{"compound": "CaCu2O3", "space_group": "Cmmm", "method": "r2SCAN", "a-axis hole mass m_h,a [mₑ]": 0.57, "b-axis hole effective mass [mₑ]": 1.4}
{"compound": "Ba3SnN", "space_group": "P6_3/mmc", "method": "r2SCAN+rVV10", "N(E_F) including spin-orbit coupling [per eV per atom]": 0.69}
{"compound": "Ba3Cu4Si4", "space_group": "C2/m", "method": "r2SCAN", "spectral width of the indefinite-permittivity range [eV]": 0.00, "⟨ε_2^inter⟩ (800–2500 nm)": 26}
{"compound": "Pd5Ga3", "space_group": "Pbam", "method": "r2SCAN", "mean Pd Bader volume [Å^3]": 16.2, "mean Ga Bader volume [Å^3]": 11.8}
{"compound": "K8CaSe6", "space_group": "I-42m", "method": "r2SCAN+rVV10", "real part of the dielectric function at 633 nm": 2.7, "optical dielectric constant (imaginary part, 633 nm)": 0.09}
{"compound": "CaLa2Sn2", "space_group": "P4/mbm", "method": "r2SCAN", "mean Ca Bader volume [Å^3]": 17.0, "mean La Bader volume [Å^3]": 29.3, "mean Sn Bader volume [Å^3]": 41.7}
{"compound": "La2YPd4Sn3", "space_group": "P-4m2", "method": "r2SCAN", "density of electronic states at ε_F [per eV per atom]": 0.73}
{"compound": "Ti2Zn2Ga", "space_group": "Cmmm", "method": "r2SCAN", "ε_2^inter(3 eV)": 16, "ε_2^inter(5 eV)": 9.3}
{"compound": "CrNbMoO6", "space_group": "C2/c", "method": "r2SCAN+U", "V_zz(Cr) [×10²¹ V/m²]": -0.36, "asymmetry parameter of the electric field gradient at Cr": 0.77, "magnitude of the Cr quadrupole coupling constant [MHz]": 1.30, "highest pure quadrupole resonance frequency of chromium [MHz]": 0.711, "V_zz(Nb) [×10²¹ V/m²]": 4.00, "asymmetry parameter of the electric field gradient at Nb": 0.29}
{"compound": "Ho2Ru2O7 pyrochlore", "method": "r2SCAN", "mean atomic volume [Å3/atom]": 11.7, "experimental value": "volume = 11.85 Å³/atom (diffraction)"}
{"compound": "SrPbBr2F2", "space_group": "P4mm", "method": "r2SCAN", "mean atomic volume [Å3/atom]": 22.2}
{"compound": "C4H12N2O13Sr2", "space_group": "P-1", "method": "r2SCAN+rVV10", "bulk modulus K [GPa]": 20}